Task: estimate the r2SCAN+rVV10 result for AgGa2AsSe2 [I-4m2].
Answer: bulk modulus B 64 GPa

Q: What does r2SCAN give for LaTaSi3 [P6_3/mmc]?
A: The bulk modulus B is 126 GPa.

Task: estimate the r2SCAN result for Ti3PtC [Cmcm].
Answer: formation energy -0.90 eV atom⁻¹

Task: estimate the r2SCAN result for CuAg [P4/mmm].
Answer: net spin moment 0.00 μB per atom

Task: estimate the r2SCAN+rVV10 result for cubic iron disulfide.
Answer: volume 13.0 A^3/atom
In experiments on it, the volume is 13.24 Å³/atom (diffraction).

Q: What does r2SCAN give for Na2ZnSiO4 (sodium zinc orthosilicate) [Pc]?
A: The largest eigenvalue of κ_lat (r2SCAN, phonon BTE, T = 300 K) is 6.73 W/(m K).

Task: estimate the HSE06 result for La2Si2O7 (lanthanum disilicate) [C2/m].
Answer: calculated E_g 6.22 eV

Task: estimate the r2SCAN+rVV10 result for SbTeSe4 [P2/m].
Answer: spectral bandwidth of optical hyperbolicity 0.00 eV, C*_ab 3, lightness L* 76, CIELAB a* -3, yellowness (b*) -1 and smallest eigenvalue of the plasma frequency tensor 2.45 eV

Task: estimate the HSE06 result for Cs2ZnZrSe4 [Fddd] (temperature: 300).
Answer: lattice contribution to the thermal conductivity at 300 K, maximum over all directions (Boltzmann transport, HSE06) 1.02 W/(m K), average lattice thermal conductivity without isotope scattering at 300 K from the Boltzmann transport equation using HSE06 0.47 W/(m K), fractional four-phonon scattering rate Γ_4/Γ_tot of heat-carrying phonons at 300 K from the HSE06 Boltzmann transport equation (BTE) 23.6 %, thermal-conductivity-weighted median phonon mean free path at 300 K from HSE06 BTE calculations 3.8 nm, κ_lat (a axis, 300 K, HSE06 BTE) 1.02 W/(m K) and BTE-calculated LTC along the b axis at 300 K using HSE06 0.20 W/(m K)

Q: What does r2SCAN give for Hf2Ag [I4/mmm]?
A: The formation energy is -0.10 eV atom⁻¹.

Task: estimate the HSE06 result for RbCo3O6 [C2/m].
Answer: calculated E_g 2.72 eV

Q: What does HSE06 give for Cd2FeSbO6 [P2_1/c]?
A: The calculated E_g is 3.29 eV.

Q: What does r2SCAN give for CaPdIn [Pnma]?
A: The ⟨ε_2^inter⟩ (λ = 800–2500 nm) is 34.5, the spectrally averaged (700–1350 nm) volume-normalised absorption of a small nanosphere in water is 5.9 μm² per μm³ and the spectrally averaged (400–700 nm) volume-normalised absorption of a small nanosphere in water is 24.8 μm² per μm³.

Q: What does r2SCAN give for Y3NiZn3Ge2 [P-62m]?
A: The shear modulus μ is 54 GPa and the Young's modulus (Y) is 135 GPa.

Q: What does r2SCAN give for Zr5Sn3Se [P63/mcm]?
A: The theoretical density is 7.60 g/cm^3, the energy above the lowest-energy combination of other phases is -38 meV per atom, the crystal binding energy relative to isolated atoms is 5.41 eV atom⁻¹ and the electronic density of states at the Fermi level N(E_F) is 0.36 per eV per atom.

Task: estimate the r2SCAN+rVV10 result for the (210) surface of AgTe2 [Pa-3].
Answer: surface energy 0.44 J m-2